Simulation summary

rock-salt ThN (Fm-3m, no. 225) / DFT (LDA) / computed band gap 0.0 eV
InHF2 (P4/mmm, no. 123), oxygen substituting for fluorine (O_F), 12.5% O / DFT-PBE / net spin moment of the cell 1 μB
Cs3RbCl4 (Cmmm) / DFT-PBE / computed widest gap near the Fermi level 4.969 eV / computed gap between filled and empty levels 4.969 eV
Ga4B2P5Sb (P3m1, no. 156) / DFT (r2SCAN) / density of states within about 0.4 eV of the Fermi level 0.090 states/eV per atom
Au3AgIn (P3m1) / DFT-PBE / lattice constant a 4.596 Å / lattice constant c 5.731 Å / density 12.89 g/cm³ / mean distance to the nearest neighbour 2.781 Å / shortest distance between two atoms 2.762 Å
Pt4SSe7 (Pm, no. 6) / r²SCAN+rVV10 / density of states within about 0.4 eV of the Fermi level 0.180 states/eV per atom
CdZnSeTe(11-20) surface (R3m, no. 160), 10.9 Å film / DFT (r2SCAN) / computed smallest direct gap 1.724 eV
Pt3SSe5 (P31m) / DFT (r2SCAN) (remark: doubtful: it includes the strain energy of another functional's geometry) / energy of formation -0.4 eV/atom
LaSH (P4/nmm, no. 129) / DFT-PBE / shear modulus (Hill average) 39.73 GPa / Young's modulus (Hill average) 100.9 GPa / elastic constant C11 144.2 GPa / elastic constant C12 59.17 GPa / elastic constant C13 51.97 GPa / elastic constant C33 78.92 GPa
YSc2In2N5(1 0 0) surface (C2/m, no. 12), 4.7 Å film / DFT-PBEsol / surface energy 2.2 J/m2
NbWCN(11-20) surface (P3m1, no. 156), 4.4 Å film / DFT (r2SCAN) / surface energy 3.5 J/m2
thortveitite (Sc2Si2O7) (C2/m, no. 12), (1 1 0) surface plane, 5.1 Å film / DFT-PBEsol / mean distance to the nearest neighbour 1.709 Å / distance between the film's outermost nuclei 4.037 Å / shortest distance between two atoms 1.631 Å
Cd4Se3Te (Pmm2, no. 25), aluminum substituting for cadmium (Al_Cd) (next to 4 Se), 25% Al / PBE0 / computed gap between filled and empty levels 0.000 eV
wurtzite ZnTe (P63mc, no. 186), chlorine substituting for tellurium (Cl_Te), 1 in 18 / DFT (r2SCAN) (remark: doubtful: it includes the strain energy of another functional's geometry) / substitution energy 0.9 eV
GeSi2N4 (Fd-3m, no. 227) / DFT-PBEsol / energy of formation -0.9 eV/atom
AgIr3 (Pm-3m, no. 221) / PET-OMat-S (machine-learned potential) / volume 15 Å³/atom
LiAgTa2Te6 (C2/m), (010) surface, 7.3 Å film / DFT-PBEsol / electron affinity 4.8 eV
Bi4SSe3Te2 (C2/m) / PBE+D3(BJ) / lattice constant a 19.48 Å / lattice constant b 4.191 Å / lattice constant c 7.263 Å / density 7.670 g/cm³ / mean distance to the nearest neighbour 2.924 Å / β of the conventional cell 96.60 °
Pb4SnSeTe2S2 (Imm2) / DFT-PBEsol (remark: doubtful: it includes the strain energy of another functional's geometry) / energy of formation -0.4 eV/atom
Na3AgGe2S6 (P1, no. 1) / DFT (r2SCAN) (remark: doubtful) / hole mass (harmonic mean over directions) 1.386 m_e
Lu2TaNbO8 (P2) / DFT (r2SCAN) / volume 12 Å³/atom
V2TaMoC4 (C2/m, no. 12), neutral molybdenum vacancy (Vac_Mo), 32-atom cell, from the pure elements / r²SCAN+D3(BJ)+SOC (remark: doubtful: it includes the strain energy of another functional's geometry) / defect formation energy 2.8 eV
ZrScHg6 (P-6m2, no. 187) / DFT (r2SCAN) / lattice constant a 6.380 Å / lattice constant c 4.842 Å / density 13.04 g/cm³ / mean distance to the nearest neighbour 3.023 Å / mean distance from Hg to its 12 nearest neighbours 3.119 Å
Cd10SeSTe8 (Pm, no. 6) / DFT (r2SCAN) / volume 34 Å³/atom
In2GaTe2Se(11-20) surface (P3m1, no. 156), 8.4 Å film / DFT-PBEsol / work function 4.5 eV
WMoS2Se2 (Pm) / r²SCAN+D3(BJ) / lattice constant a 6.630 Å / lattice constant b 3.236 Å / lattice constant c 11.20 Å / density 7.243 g/cm³ / mean distance to the nearest neighbour 2.443 Å / β of the conventional cell 106.8 °
Co2GeSi(0 0 1) surface (P21, no. 4), 13.7 Å film / TPSS (remark: doubtful: it includes the strain energy of another functional's geometry) / surface energy 2.2 J/m2
GdPtBi (F-43m) / PW91+U / largest spin moment on one atom 6.892 μB; vs measured: ordered moment = 7.6 μB (half-Heusler (MgAgAs type), for Gd, 0 K, neutron powder diffraction)
PdAuSn8 (C222, no. 21) / DFT-PBEsol / lowest optical phonon at the zone centre (negative if imaginary) 38.84 cm⁻¹
SnGe3(10-10) surface (P-3m1, no. 164), 14.4 Å film, hydrogen-capped / DFT (r2SCAN) / electron affinity 3.9 eV
MoSiC2(11-20) surface (P3m1, no. 156), 7.7 Å film / r²SCAN+rVV10 / work function 4.7 eV
BaSrZr2O6 (I-42m, no. 121) / DFT-PBE / computed band gap 3.4 eV